OFR2 run on iron thiochromite in C2/m, -2.4% biaxial strain parallel to (001) finished: average DOS within approximately ±0.2 eV of the Fermi level = 0.616 states/eV per atom
vdW-DF2 run on Mo2Rh3RuSi2 in I4mm finished: average DOS within approximately ±0.2 eV of the Fermi level = 0.498 states/eV per atom
WC run on MgCd2As2 in P-3m1 (remark: without LO-TO splitting) finished: highest optical phonon frequency at Γ = 212 cm⁻¹
GGA-PBEsol run on cubic Na3Sb in Fm-3m, +0.5% uniaxial strain along [001] finished: strain energy = -0.023 meV per atom, axial stress under uniaxial loading (tensile positive) = 0.045 GPa
GFN1-xTB (tight binding) run on Bi2GeTe4 in R-3m finished: average volume per atom = 28.1 A^3/atom; vs expt.: volume = 29.61 Å³/atom (diffraction)
HSE03+SOC run on Ag2Cu2In2TiZr in P-4m2, keeping the ZrTiPd2Cu2In2 lattice finished: average DOS within approximately ±0.2 eV of the Fermi level = 0.410 states/eV per atom
r2SCAN meta-GGA run on At3CaNa in P6_3/mmc finished: effective mass of electrons = 0.29 m0
HSEsol run on Ag3LaZn2 in P6/mmm finished: calculated energy gap = 0.00 eV
HSE06 hybrid DFT run on Al2As2GaP in P3m1 finished: calculated minimum direct band gap = 2.307 eV
PET-OMat-S (machine-learned potential) run on B2NP in P-4m2, -1.5% biaxial strain parallel to (110) finished: lowest optical phonon frequency at Γ (imaginary shown as negative) = 263.7 cm⁻¹
LAK run on Nb2O7Pb2 in C2/m finished: effective mass of electrons = 0.67 m0
PET-OMat-S (machine-learned potential) run on Mg3PbSSe3 in Pmm2 finished: arithmetic mean of the Voigt and Reuss shear moduli = 6.68 GPa, VRH-averaged elastic modulus E = 18.99 GPa, Poisson's ratio (Voigt–Reuss–Hill average) = 0.421, isotropic aggregate V_P = 3.518 km s⁻¹, transverse sound velocity v_t of the polycrystalline aggregate = 1.297 km s⁻¹, Debye characteristic temperature from elastic data = 143.2 K
OFR2 run on full-Heusler AlFe2Nb in Fm-3m, +2% biaxial strain parallel to (110) finished: average volume per atom = 12.9 A^3/atom
GGA-PBEsol run on Sr4ZnCuO6 in C2/m (remark: without LO-TO splitting) finished: highest optical phonon frequency at Γ = 543 cm⁻¹
GGA-PBEsol run on AlLaO8Ta2 in P2/m (remark: without LO-TO splitting) finished: highest optical phonon frequency at Γ = 811 cm⁻¹
HSE06 hybrid DFT run on Co2Ir3Ti3 in P-62m (remark: without LO-TO splitting) finished: highest optical phonon frequency at Γ = 292 cm⁻¹
HSE06 hybrid DFT run on TlCoCl3 in P63/mmc, -2.4% biaxial strain in the (10-10) plane, other dimensions held finished: net magnetization = 0.60 μ_B/atom
BEEF-vdW run on CdSe4Sn3 in P4/mmm, shear strain of +1.5% between the [100] and [001] directions finished: average DOS within approximately ±0.2 eV of the Fermi level = 0.088 states/eV per atom, strain energy = 0.322 meV per atom, τ_shear = 0.249 GPa
SevenNet-0 (machine-learned potential) run on Ni6TiV in Cmmm finished: E_f = -0.38 eV/atom
LDA (VWN) run on Bi2NiPd8Pt in C2/m (remark: doubtful: it includes the strain energy of another functional's geometry) finished: mixing enthalpy with respect to C2/m PtPd4Bi and C2/m NiPd4Bi = -1.100 meV per atom
LAK run on ScTi2Zn6 in P6/mmm, keeping the ScZr2Zn6 lattice finished: average DOS within approximately ±0.2 eV of the Fermi level = 0.702 states/eV per atom
rev-vdW-DF2 run on stannous oxide in Pmn2_1, shear strain of +2.4% between the [100] and [001] directions (remark: doubtful: it relaxed to a cell whose proportions differ from the given one's by over 8%; without LO-TO splitting) finished: highest optical phonon frequency at Γ = 440 cm⁻¹
r2SCAN meta-GGA run on NbTi3Sb2P2 in P3m1, -1.5% uniaxial strain along [0001] finished: average Poisson strain = 0.515 %
rVV10 run on C2N2NiSe2 in C2/m finished: arithmetic mean of the Voigt and Reuss shear moduli = 13.28 GPa, VRH-averaged elastic modulus E = 34.27 GPa, maximum phonon frequency at Γ (simulation cell) = 2099 cm⁻¹, maximum local spin moment = 1.276 μB, Poisson's ratio (Voigt–Reuss–Hill average) = 0.291